Simulation summary

| Compound | Symmetry | System | Functional | Remark | Result | experimental value |
|---|---|---|---|---|---|---|
| Ga₅SiTe₄ | No. 87 | - | PET-OMat-S (machine-learned potential) | - | Hill shear modulus 15.63 GPa; modulus of elasticity (Hill average) 38.47 GPa; elastic constant C11 33.66 GPa; elastic constant C12 12.93 GPa; elastic constant C13 16.77 GPa; elastic constant C33 65.75 GPa | - |
| Ba₂LaTaO₆ | No. 148 | biaxially strained by -0.5% in the (112̄0) plane | SevenNet-l3i5 (machine-learned potential) | - | volume 17 Å³/atom | - |
| MnFe₃Co₃Pt | No. 25 | biaxially strained by +2.4% in the (010) plane | BEEF-vdW | - | computed bandgap 0.0 eV | - |
| PbPdBN | No. 129 | - | PBEsol | - | formation enthalpy -0.1 eV atom⁻¹ | - |
| NiCo₂HfO₆ | No. 146 | biaxially strained by +1.6% in the (0001) plane | PBEsol+U | doubtful: the run may have ended in a false, metastable or unconverged electronic or spin state | magnetic moment 0.4 μB/atom | - |
| NbCu₃ | No. 221 | - | LDA | doubtful: it includes the strain energy of another functional's geometry | formation enthalpy 0.4 eV atom⁻¹ | - |
| TiTaFeCo | F-43m | - | LDA | - | magnetic moment 0.3 μB/atom | - |
| ordered Ba₀.₅Sr₀.₅Si₂ | No. 10 | - | SevenNet-0 (machine-learned potential) | - | K_0 50 GPa | - |
| Mg₂HgS₂Te | No. 119 | - | r2SCAN | - | computed bandgap 1.4 eV | - |
| Bi₃InS₂Te₄ | No. 160 | - | PET-OMat-S+D3(BJ) (machine-learned potential) | - | minimum optical phonon frequency ω_min at the Γ point (imaginary modes negative) 20.67 cm⁻¹ | - |
| Rb₂KAg₃Sb₂ | No. 166 | biaxially strained by +2% in the (101̄0) plane | r2SCAN | - | strain along the (101̄0) plane normal -2.106 % | - |
| InGa2Al3P6 | P3m1 | - | r2SCAN | - | formation enthalpy -0.6 eV atom⁻¹ | - |
| InGaAlSb₃ | No. 8 | ε_[001] = -1.5%, uniaxial | r2SCAN | - | computed bandgap 0.7 eV | - |
| Sn8GePb7 | P-4 | -2.4% biaxial strain in the (110) plane, other dimensions held | PBEsol | doubtful: this method may have relaxed the cell to another structure than the given one | electronic density of states near the Fermi level (within about 0.4 eV) 0.209 states/eV per atom; energy relative to the unstrained structure 10.52 meV per atom; average in-plane normal stress (+ tensile, − compressive) -1.325 GPa | - |
| Fe₄Co₂PtNi₃ | No. 38 | at p = 3 GPa | PET-OMat-S (machine-learned potential) | - | volume 11 Å³/atom | - |
| SnSe₂ | No. 166 | ε_[112̄0] = +1%, uniaxial | r2SCAN+D3(BJ) | - | volume 27 Å³/atom | unstrained SnSe2 (P-3m1): volume = 25.64 Å³/atom (diffraction) |